First-principles data

According to HISS, Mg2Cd3Te5 in I-4m2 has a calculated energy gap of 2.47 eV. When Cd0.6Mg0.4Te (alloy, F-43m) is measured, the band gap is 2.35 eV (film, 5 K).
According to HSE12s, the (001) surface of Pt2Pd5 in C2/m (6.1 Å film) (remark: doubtful: it includes the strain energy of another functional's geometry) has a surface energy of 1.51 J m-2.
According to MS-B86bl, the (001) surface of Hf2CrN3 in I4/mmm (6.6 Å film) has a density of electronic states g(E) within roughly 0.2 eV on either side of the Fermi level of 0.305 states/eV per atom, a spin polarisation in the vicinity of the Fermi level of 20.45 % and a max. atomic spin moment m_s of 2.854 μB.
At the mBEEF level, a neutral vacant hafnium site (site 1 of 4) in Hf₄TiS₄Se₆ in P3m1, trigonal (45 atoms/cell) shows a calculated E_LUMO − E_HOMO of 0.000 eV.
According to LDA, a two-dimensional (2D) nanosheet of BiSbTe₃ in P2₁/m, monoclinic (1 ML) has a conduction band minimum below the vacuum level of 4.66 eV.
According to N12, Cs₂SrMnBr₆ in P3̄m1, trigonal has a max. atomic spin moment m_s of 4.349 μB.
According to HSE06, Pd6Au2Ag in C2/m has a density of electronic states g(E) within roughly 0.4 eV on either side of the Fermi level of 0.716 states/eV per atom.
At the HSE06 level, Ge₂Bi₂S₂Te₃ in R3m, rhombohedral shows a calculated largest eigenvalue gap in the neighborhood of the Fermi level of 0.771 eV and a calculated E_LUMO − E_HOMO of 0.771 eV.
According to PBEsol+DMFT, a neutral silver antisite on the tellurium site (4-fold site) in V₄AgTe₈ in I4̄m2, tetragonal (26 atoms/cell) has a maximum long-time d-shell magnetic moment in the paramagnetic phase of 1.788 μB and a largest equal-time local magnetic moment of any d shell of 2.465 μB.
At the PBEsol level, Cd₃ZnS₃Te in R3m, rhombohedral (remark: without LO-TO splitting) shows a highest optical phonon frequency at Γ of 275 cm^-1.
At the r²SCAN+D3(BJ) level, magnesium substituting for calcium in Ca₂Bi₂Se₅ in P3̄m1, trigonal (1 out of 8) shows a substitution energy E_sub of 1.90 eV.
According to PET-MAD-S 1.6 (machine-learned potential), CdZnPb₂As₄ in I4̄, tetragonal has a bulk elastic modulus of 52 GPa.
At the r2SCAN level, AlZn₇S₅Te₃ in P1, triclinic (pair arrangement: intermediate) (remark: doubtful: the reference from which the result counts may be unsound) shows a defect–defect interaction energy (negative if attractive) of -0.037 eV.
According to PBEsol, Li₃Ag₂O₄ in C2/m, monoclinic has an atomic volume of 10.9 Å³/atom.
According to LDA, the (001) surface of CaNi4Si6 in I-42m (4.2 Å film) has an E_vac − E_F of 4.89 eV.
At the HSE06 level, a (100) slab of SrAl₂TiO₆ in C2/c, monoclinic (7.8 Å thick layer) shows a calculated energy gap of 6.14 eV.
At the HSE06 level, a (100) slab of Ru₃Ga₂Al in Cmmm, orthorhombic (8.4 Å thick layer) (remark: doubtful: it includes the strain energy of another functional's geometry) shows a surface energy of 2.20 J m-2.
At the r2SCAN level, the (110) surface of LaBi2Sb2 in Cmcm (8.8 Å film) shows a calculated energy gap of 0.00 eV.
According to HSE06, a (112̄0) slab of LaPdAuIn in R3m, rhombohedral (9.4 Å thick layer) has an E_vac − E_F of 3.63 eV.
At the r2SCAN level, a neutral iron antisite on the calcium site in Ca₆FeN₅ in P6₃/mcm, hexagonal (24 atoms/cell) shows an average outward relaxation of the first-neighbor shell around the defect of 0.036 angstrom and a displacement d_max of the most displaced host atom of 0.414 angstrom.
According to BEEF-vdW, a two-dimensional (2D) nanosheet of WMoS₄ in Cmm2, orthorhombic (3-layer slab) has a conduction band minimum below the vacuum level of 4.45 eV.
At the r2SCAN level, lutetium substituting for zirconium (site 1 of 2) in Ti₂Zr₂MoC₅ in R3m, rhombohedral (1 out of 8) shows a density of electronic states g(E) within roughly 0.4 eV on either side of the Fermi level of 0.228 states/eV per atom.
At the HSE06+D3(BJ) level, a two-dimensional (2D) nanosheet of Mo₅Se₉Te in Cm, monoclinic (1 ML) shows a calculated direct band gap of 1.927 eV. When MoSe1.8Te0.2 (alloy, P63/mmc) is measured, the optical gap is 1.49 eV (1 layer, photoluminescence peak).
At the SevenNet-l3i5 (machine-learned potential) level, a (100) slab of Sr₄PbSe₅ in I4/m, tetragonal (4.9 Å thick layer) shows a surface energy of 0.46 J m-2.